Simulation summary

HSEsol gives YNbN2 (space group P63/mmc) a calculated least direct gap of 0.69 eV, a calculated band gap with spin-orbit coupling of 0.16 eV, a density of 7.41 g/cm³ and an energy above competing phases of -19 meV/atom.

DFT-HSE06 gives tetragonal Ge7Se12F4 (space group No. 81) a calculated least direct gap of 2.72 eV.

DFT-HSE06 predicts that orthorhombic WBi2O6 (space group No. 41) has a calculated least direct gap of 3.32 eV.

DFT-HSE06 gives tetragonal Cd2PoSe (space group No. 122) a calculated least direct gap of 0.61 eV, a calculated band gap with spin-orbit coupling of 0.08 eV, a density of 6.36 g/cm³ and an energy above competing phases of 17 meV/atom.

DFT-HSE06 predicts that rhombohedral OsZnLi2O6 (space group No. 146) has a calculated least direct gap of 2.26 eV and a calculated band gap with spin-orbit coupling of 1.94 eV.

DFT-HSE06 predicts that Gd4Al2O9 (space group P21/c) has a calculated least direct gap of 5.76 eV.

DFT-PBEsol gives orthorhombic TaAgO3 (space group No. 62) a calculated least direct gap of 1.79 eV.

DFT-HSE06 predicts that BaCdO2 (space group Pnma) has a calculated least direct gap of 2.37 eV and a calculated band gap with spin-orbit coupling of 2.26 eV.

DFT-HSE06 gives K3YSc2Se2S4 (space group C2/m) a calculated least direct gap of 3.29 eV, a density of 3.21 g/cm³ and an energy above competing phases of 18 meV/atom.

DFT-HSE06 gives ZnGeO3 ilmenite a calculated least direct gap of 4.56 eV.

vdW-DF-cx gives monoclinic Ti2Ag3LiO6 (space group No. 12) a calculated least direct gap of 1.40 eV.

DFT-HSE06 gives monoclinic ZnCdSi2N4 (space group No. 7) a calculated least direct gap of 3.95 eV, a calculated band gap with spin-orbit coupling of 3.59 eV, a density of 5.45 g/cm³ and an energy above competing phases of 61 meV/atom.

DFT-HSE06 predicts that trigonal Ir2La4O9 (space group No. 150) has a calculated least direct gap of 3.22 eV, a calculated band gap with spin-orbit coupling of 3.15 eV, a density of 8.44 g/cm³ and an energy above competing phases of 120 meV/atom.

DFT-r2SCAN gives BiO2 (space group Pna21) a calculated least direct gap of 1.64 eV. Measurements on BiO2 (C2/c) find an optical gap of 2.0 eV (at an unstated temperature).

DFT-HSE06 gives BeSi4O9 (space group C2) a calculated least direct gap of 7.73 eV, a density of 2.59 g/cm³ and an energy above competing phases of 27 meV/atom.

DFT-HSE06 gives orthorhombic ordered In1.5Al0.5O3 (space group No. 62) a calculated least direct gap of 3.01 eV and a calculated band gap with spin-orbit coupling of 2.91 eV.